Formula & Space group & Functional & Remark & Result & observed \\
\hline
Mg3(PO4)2·8H2O & C2/c & G0W0 with the Bethe-Salpeter equation (from r2SCAN) & - & theoretical optical gap by G0W0 and the Bethe-Salpeter equation 7.86 eV; energy of the lowest direct exciton by G0W0 and the Bethe-Salpeter equation 7.86 eV; theoretical binding energy of the exciton that the optical gap counts 0.94 eV & - \\
lithium magnesium aluminum telluride (LiMg$_2$AlTe$_4$) & I$\bar{4}$2m, no. 121 & G0W0 with the Wannier-Mott model (from r2SCAN) & with the binding by the Wannier-Mott model & theoretical optical gap by G0W0 and the Bethe-Salpeter equation 3.97 eV; energy of the lowest direct exciton by G0W0 and the Bethe-Salpeter equation 3.97 eV & - \\
C$_{13}$H$_7$N$_3$Se & P2$_1$, no. 4 & G0W0 with the Bethe-Salpeter equation (from r2SCAN) & - & theoretical optical gap by G0W0 and the Bethe-Salpeter equation 1.36 eV; energy of the lowest direct exciton by G0W0 and the Bethe-Salpeter equation 1.36 eV; theoretical binding energy of the exciton that the optical gap counts 0.80 eV & - \\
beryllium aluminum oxide (Be$_{15}$Al$_4$O$_{21}$) & Cm, no. 8 & G0W0 with the Bethe-Salpeter equation (from r2SCAN) & - & theoretical optical gap by G0W0 and the Bethe-Salpeter equation 9.84 eV; theoretical binding energy of the exciton that the optical gap counts 0.74 eV & - \\
Sr3V2O8 & R-3m & G0W0 with the Bethe-Salpeter equation (from r2SCAN) & estimated for the indirect exciton, with the direct one at 4.23 eV & theoretical optical gap by G0W0 and the Bethe-Salpeter equation 4.05 eV & optical gap = 3.85 eV (rhombohedral, fundamental absorption boundary, optical absorption) \\
CsBC2O6 & I-42d & G0W0 with the Bethe-Salpeter equation (from r2SCAN) & - & theoretical optical gap by G0W0 and the Bethe-Salpeter equation 5.94 eV; energy of the lowest direct exciton by G0W0 and the Bethe-Salpeter equation 5.94 eV; theoretical binding energy of the exciton that the optical gap counts 3.04 eV & - \\
gallium aluminum sulfide (GaAlS$_3$) & Pnma, no. 62 & G0W0 with the Bethe-Salpeter equation (from r2SCAN) & - & theoretical optical gap by G0W0 and the Bethe-Salpeter equation 4.17 eV; energy of the lowest direct exciton by G0W0 and the Bethe-Salpeter equation 4.19 eV; theoretical binding energy of the exciton that the optical gap counts 0.29 eV & - \\
CsMgCl$_3$·6H$_2$O & C2/c, no. 15 & G0W0 with the Bethe-Salpeter equation (from r2SCAN) & - & theoretical optical gap by G0W0 and the Bethe-Salpeter equation 7.41 eV; energy of the lowest direct exciton by G0W0 and the Bethe-Salpeter equation 7.41 eV; theoretical binding energy of the exciton that the optical gap counts 1.13 eV & - \\
Cs$_5$GeO$_3$(NH)(NH$_2$) & P1, no. 1 & G0W0 with the Bethe-Salpeter equation (from r2SCAN) & estimated for the indirect exciton, with the direct one at 3.69 eV & theoretical optical gap by G0W0 and the Bethe-Salpeter equation 3.55 eV & - \\
RbSc(CO$_3$)$_2$ & C2/c, no. 15 & G0W0 with the Bethe-Salpeter equation (from r2SCAN) & estimated for the indirect exciton, with the direct one at 5.80 eV & theoretical optical gap by G0W0 and the Bethe-Salpeter equation 5.52 eV & - \\
LiBa$_2$Al(BF$_4$)$_2$F$_6$ & R3, no. 146 & G0W0 with the Bethe-Salpeter equation (from r2SCAN) & - & theoretical optical gap by G0W0 and the Bethe-Salpeter equation 10.95 eV; energy of the lowest direct exciton by G0W0 and the Bethe-Salpeter equation 11.01 eV; theoretical binding energy of the exciton that the optical gap counts 1.74 eV & - \\
LiBC$_2$O$_6$ & C2, no. 5 & G0W0 with the Bethe-Salpeter equation (from r2SCAN) & estimated for the indirect exciton, with the direct one at 6.61 eV & theoretical optical gap by G0W0 and the Bethe-Salpeter equation 6.13 eV & - \\
fergusonite YNbO$_4$ & - & G0W0 with the Bethe-Salpeter equation (from r2SCAN) & estimated for the indirect exciton, with the direct one at 4.95 eV & theoretical optical gap by G0W0 and the Bethe-Salpeter equation 4.82 eV & band gap = 4.55 eV (monoclinic fergusonite, powder, UV-vis diffuse reflectance) \\
sodium barium gallium arsenide (Na$_3$Ba$_3$GaAs$_4$) & P6$_3$mc, no. 186 & G0W0 with the Wannier-Mott model (from r2SCAN) & with the binding by the Wannier-Mott model & theoretical optical gap by G0W0 and the Bethe-Salpeter equation 1.19 eV; energy of the lowest direct exciton by G0W0 and the Bethe-Salpeter equation 1.19 eV & - \\
BaGe$_2$As$_2$ & P4$_2$mc, no. 105 & G0W0 with the Wannier-Mott model (from r2SCAN) & estimated for the indirect exciton, with the direct one at 1.06 eV, and with the binding by the Wannier-Mott model & theoretical optical gap by G0W0 and the Bethe-Salpeter equation 0.82 eV & - \\
Rb$_4$NaGeO$_3$(NH)(NH$_2$) & C2/c, no. 15 & G0W0 with the Bethe-Salpeter equation (from r2SCAN) & - & theoretical optical gap by G0W0 and the Bethe-Salpeter equation 3.76 eV; energy of the lowest direct exciton by G0W0 and the Bethe-Salpeter equation 3.78 eV; theoretical binding energy of the exciton that the optical gap counts 0.85 eV & - \\
lutetium cadmium tin oxide (Lu$_6$CdSnO$_{12}$) & R3, no. 146 & G0W0 with the Wannier-Mott model (from r2SCAN) & with the binding by the Wannier-Mott model & theoretical optical gap by G0W0 and the Bethe-Salpeter equation 5.04 eV & - \\
scandium gallium aluminum oxide (ScGaAl$_2$O$_6$) & Cm, no. 8 & G0W0 with the Bethe-Salpeter equation (from r2SCAN) & estimated for the indirect exciton, with the direct one at 6.20 eV & theoretical optical gap by G0W0 and the Bethe-Salpeter equation 6.10 eV & - \\
α-NbO$_2$ & I4$_1$/a, no. 88 & G0W0 with the Bethe-Salpeter equation (from r2SCAN) & estimated for the indirect exciton, with the direct one at 1.13 eV & theoretical optical gap by G0W0 and the Bethe-Salpeter equation 0.99 eV & band gap = 0.88 eV \\
Ba2NiPdO4 & P21/m & G0W0 with the Bethe-Salpeter equation (from r2SCAN) & - & theoretical optical gap by G0W0 and the Bethe-Salpeter equation 1.38 eV; energy of the lowest direct exciton by G0W0 and the Bethe-Salpeter equation 1.43 eV; binding energy of the lowest singlet exciton on G0W0's levels 1.23 eV & - \\
lithium beryllium oxide (Li$_2$BeO$_2$) & Ibam, no. 72 & G0W0 with the Bethe-Salpeter equation (from r2SCAN) & - & theoretical optical gap by G0W0 and the Bethe-Salpeter equation 8.18 eV; energy of the lowest direct exciton by G0W0 and the Bethe-Salpeter equation 8.18 eV; theoretical binding energy of the exciton that the optical gap counts 0.96 eV & - \\
lithium indium selenide (LiInSe$_2$) & R$\bar{3}$m, no. 166 & G0W0 with the Wannier-Mott model (from r2SCAN) & estimated for the indirect exciton, with the direct one at 2.21 eV, and with the binding by the Wannier-Mott model & theoretical optical gap by G0W0 and the Bethe-Salpeter equation 1.93 eV & LiInSe2 (Pna21): band gap = 2.83 eV (300 K, UV-vis-NIR transmission) \\
CaBe(CO$_3$)$_2$ & C2, no. 5 & G0W0 with the Bethe-Salpeter equation (from r2SCAN) & estimated for the indirect exciton, with the direct one at 7.01 eV & theoretical optical gap by G0W0 and the Bethe-Salpeter equation 6.84 eV & - \\
BeB2O4 & R-3 & G0W0 with the Bethe-Salpeter equation (from r2SCAN) & - & theoretical optical gap by G0W0 and the Bethe-Salpeter equation 10.20 eV; energy of the lowest direct exciton by G0W0 and the Bethe-Salpeter equation 10.20 eV; theoretical binding energy of the exciton that the optical gap counts 0.75 eV & - \\